## ZrNiZnAl [P-3m1]
BEEF-vdW results
volume: 16 Å³ per atom

## rhombohedral HfZrNbN2 [R3m]
r²SCAN+SOC results
volume: 14 Å³ per atom

## OsSb2 [Pnnm]
LDA results
volume: 21 Å³ per atom
observed: volume = 21.24 Å³/atom (298 K, diffraction)

## cubic Ti3NbN [Pm-3m]
PET-OMat-S (machine-learned potential) results
volume: 15 Å³ per atom